Task: estimate the r2SCAN meta-GGA result for Bi3CuSiSe7 (P63, No. 173).
Answer: electron band mass 0.30 mₑ

Q: What does r2SCAN meta-GGA give for NbW2S3Se3 (P3m1, No. 156)?
A: The average DOS within approximately ±0.2 eV of the Fermi level is 0.298 states/eV per atom.

Q: What does DFT (PBEsol) give for Lu2Pt2O7 (Fd-3m)?
A: The computed energy gap is 1.56 eV.

Q: What does DFT (PBEsol) give for ScTi2InN (P4/mmm)?
A: The bulk modulus B is 147 GPa.

Task: estimate the MACE-MPA-0 (machine-learned potential) result for Ag2O (P42/mnm, No. 136).
Answer: mean atomic volume 16.7 A^3/atom
As measured, Ag2O (Pn-3m) has a volume of 17.98 Å³/atom (diffraction).

Task: estimate the r2SCAN meta-GGA result for InPS2Se2 (P1, No. 1) (remark: doubtful).
Answer: harmonic average of the effective mass of holes over crystal directions 0.805 mₑ

Task: estimate the DFT-LDA result for Sn2S3Se (C2/m, No. 12).
Answer: mean atomic volume 22.3 A^3/atom

Q: What does r2SCAN meta-GGA give for LiMgLa2Ru2Si4 (C222, No. 21)?
A: The maximum first-shell bond length around magnesium is 2.542 Å.

Q: What does HSE06 hybrid DFT give for Ba2PdHg3Ga4 (P-4m2) (remark: without LO-TO splitting)?
A: The highest phonon wavenumber at q = 0 (without LO–TO splitting) is 182 cm-1.

Task: estimate the OFR2 result for Nb5Al2C2N (R-3m, No. 166).
Answer: average DOS within approximately ±0.2 eV of the Fermi level 0.286 states/eV per atom

Task: estimate the r2SCAN meta-GGA result for LiN3 (R-3m, No. 166).
Answer: computed energy gap 4.04 eV

Q: What does r²SCAN+D3(BJ) give for C6H4S4 (P21/c) (at 3 GPa)?
A: The harmonic average of the effective mass of holes over crystal directions is 1.571 mₑ.

Q: What does DFT (PBEsol) give for MnPt2Ni3 (Pmmm, No. 47)?
A: The maximum first-shell bond length around nickel is 2.708 Å.

Task: estimate the r2SCAN meta-GGA result for AuZn5 (P21/m) (-1.5% biaxial strain in the (010) plane).
Answer: maximum first-shell bond length around zinc 2.976 Å and strain perpendicular to the (010) plane 1.375 %

Q: What does DFT (PBEsol) give for SrEu4Mg (P4/mmm)?
A: The theoretical density is 5.308 g cm⁻³, the mean NN distance is 3.585 Å, the cell length a is 3.914 Å, the lattice parameter c is 14.70 Å and the mean bond length between the Eu site and its 13 nearest neighbours is 3.808 Å.

Q: What does DFT (PBEsol) give for GdScSi (I4/mmm) (+1.5% biaxial strain in the (001) plane)?
A: The average DOS within approximately ±0.2 eV of the Fermi level is 0.861 states/eV per atom, the spin polarization near the Fermi level is 13.38 %, the highest spin magnetic moment among all atomic sites is 6.986 Bohr magnetons, the elastic strain energy is 4.529 meV/atom and the ⟨σ_∥⟩ (tension positive) is 2.228 GPa.